First-principles data

ZnCu$_{2}$Ni (P4/mmm) by r²SCAN → e-ph-limited resistivity at 300 K, minimised over current direction 3.29 micro-ohm cm, ratio of the largest to the smallest principal resistivity 2.22, electrical resistivity due to phonon scattering at 77 K, calculated with Ziman's formula and the r2SCAN functional 0.59 micro-ohm cm, r2SCAN relative temperature coefficient of the electron-phonon resistivity, d(ln ρ)/dT, at 300 K 0.36 % per K, r2SCAN Drude scattering time τ at 300 K 34.2 fs, ħω_p (r²SCAN) 5.96 eV
CdClF (R$\bar{3}$m) by rev-vdW-DF2 → formation energy -1.76 eV per atom
elpasolite BiNaCs$_{2}$F$_{6}$ (Fm$\bar{3}$m) by HSE → theoretical smallest valence-to-conduction band separation at the same k-point 6.68 eV
BSeBr (Pnma), gap: HSE06, wavelength: 589, thickness: 500 by r²SCAN with independent particles and HSE06's gap, where absorption reaches 1 per μm (remark: by direct transitions alone, 0.12 eV above the indirect gap) → photon energy at α = 1 × 10⁴ cm⁻¹ 3.08 eV
SnI3Cl3 (P-1) by r²SCAN+rVV10 with independent particles and HSE06's gap, at 589 nm → Δn at 589 nm (for hν < direct E$_{g}$) 0.792, n at 589 nm (for ħω < direct E$_{g}$) 2.54
ThCu$_{2}$Ba$_{2}$S$_{5}$ (C2/m) by r²SCAN → r2SCAN-BTE orientationally averaged lattice thermal conductivity at 300 K in the isotopically pure limit 1.89 W/m·K, four-phonon contribution to the total scattering rate of heat-carrying phonons at 300 K (BTE, r2SCAN) 12 %
NaInS2 (R-3m) by DD-RSH-CAM with spin-orbit coupling → theoretical difference between the lowest direct and fundamental band gaps (E$_{dir}$ − E$_{g}$) in DD-RSH-CAM 0.23 eV
BiSI (Pmmn) by r²SCAN+D4, averaged at 300 K → average effective mass of holes 0.55 mₑ
Sn$_{5}$Ba (P6/mmm) by r²SCAN → magnetization M 0.00 μB per atom
CaBa$_{2}$H$_{2}$Te$_{2}$ (I4/mmm) by r²SCAN → magnetization M 0.00 μB per atom
CaIn5N2 (P-3m1) by r²SCAN+rVV10, from the Fermi surface → average plasma frequency ω$_{p}$ 4.48 eV
KNaAu2H6 (P4/m) by r²SCAN → mass density 5.37 g/cm^3, energy above the lowest-energy combination of other phases 72 meV per atom, cohesive energy E$_{c}$ 2.42 eV per atom
SrReN3 (R3c) by r²SCAN → mass density 8.10 g/cm^3, energy above the lowest-energy combination of other phases 84 meV per atom, cohesive energy E$_{c}$ 5.35 eV per atom
GaScP$_{2}$ (R3m) by an independent-particle absorption spectrum (r²SCAN, shifted to HSE06's gap) → independent-particle electronic dielectric constant 11.80, independent-particle birefringence Δn in the long-wavelength limit 0.037, independent-particle refractive index in the long-wavelength limit 3.43, spread in the absorption edge across light polarizations 0.22 eV, theoretical absorption onset relative to the band gap 1.24 eV
RhRbH$_{3}$ (Pm$\bar{3}$m) by r²SCAN → mass density 5.68 g/cm^3, energy above the lowest-energy combination of other phases 261 meV per atom, cohesive energy E$_{c}$ 2.70 eV per atom, Fermi-level density of states 0.18 per eV per atom
WAg$_{2}$S$_{4}$ (I$\bar{4}$2m) by r²SCAN → DOS effective mass of electrons m$_{de}$ 3.24 mₑ, m*$_{e}$ along the lightest axis 1.27 mₑ, electron effective mass in the heaviest direction 3.98 mₑ, interband spacing to the next-higher band at the electron band edge 0.05 eV, valence-band density-of-states effective mass in r2SCAN 3.29 mₑ, m$_{h}$* along the lightest direction 0.76 mₑ
NbSe$_{2}$Br$_{2}$ (C2/m) by vdW-DF-cx → formation energy -0.78 eV per atom
InSrCl$_{3}$ (Cmc2$_{1}$) by r²SCAN+rVV10 → mass density 3.40 g/cm^3, energy above the lowest-energy combination of other phases 63 meV per atom, cohesive energy E$_{c}$ 3.81 eV per atom
Sn$_{2}$InI$_{5}$ (I4/mcm) by r²SCAN+rVV10 → cell volume per atom 36.6 Å^3/atom
AuBaSb$_{2}$ (P4/nmm) by r²SCAN+rVV10 → mass density 7.97 g/cm^3, energy above the lowest-energy combination of other phases 143 meV per atom, cohesive energy E$_{c}$ 3.56 eV per atom, Fermi-level density of states 0.54 per eV per atom
Al$_{2}$RhCo (Fm$\bar{3}$m) by GGA-PBEsol → cell volume per atom 12.3 Å^3/atom
Tc$_{2}$Zr (Fd$\bar{3}$m) by r²SCAN → cell volume per atom 17.0 Å^3/atom [experimental value: Tc2Zr (P63/mmc): volume 17.01 Å³/atom (diffraction)]
SnCaH (P4/nmm) by r²SCAN → magnetization M 0.00 μB per atom
FrH (Pm$\bar{3}$m) by HSE → theoretical smallest valence-to-conduction band separation at the same k-point 3.26 eV
pyrochlore La2Ti2O7 (Fd-3m) by HSE → theoretical smallest valence-to-conduction band separation at the same k-point 4.43 eV [experimental value: La2Ti2O7 (P21): optical gap 4.0 eV]
Ir$_{2}$BaP$_{2}$ (I4/mmm) by the learned potential PET-MAD, at its own relaxed structure and not DFT's → volume from machine-learning force field relaxation without DFT refinement 20.08 Å^3/atom, formation energy ΔE$_{f}$ predicted by a machine-learned interatomic potential (MLIP) for its own relaxed structure -0.991 eV per atom, E$_{hull}$ (ML potential only, no DFT relaxation) 38 meV per atom
K$_{4}$Li$_{3}$Be$_{3}$BF$_{16}$ (Cc) by r²SCAN → ε$_{inf}$ 1.71
ordered Mg$_{0.5}$Hg$_{0.5}$Se (P$\bar{4}$m2) by r²SCAN+rVV10 → magnetization M 0.00 μB per atom
MoSr$_{2}$Li$_{2}$N$_{4}$ (P$\bar{1}$), gap: HSE06, wavelength: 589, thickness: 500 by an independent-particle absorption spectrum (PBEsol, shifted to HSE06's gap) → theoretical absorption onset relative to the band gap 0.13 eV, n at 589 nm 2.36, Δn(589 nm) 0.095
WMoSe4 (R3m), carriers: holes by HSE → smallest principal hole effective mass (HSE06) 0.65 mₑ, HSE06-calculated hole mass m$_{h}$ along the highest-mass direction 1.61 mₑ, valence-band DOS effective mass m$_{d}$* from HSE06 0.98 mₑ, assured hole DOS mass m$_{dh}$ calculated with the HSE06 hybrid functional 0.87 mₑ, HSE06 hole complexity factor 1.3, assured HSE06 complexity factor for holes 1
D022 Al$_{3}$Ti by a learned potential, quasi-harmonic to first order, on a structure that the potential relaxed and DFT didn't → thermal expansion coefficient along the c axis at 300 K from a machine-learned potential 12.6 ppm/K [experimental value: linear thermal expansion coefficient 13.5 10⁻⁶/K]
MoTi$_{2}$GeC$_{2}$ (P6$_{3}$/mmc) by PBEsol with the coupling to phonons → Sommerfeld coefficient 9.71 mJ/(mol K²)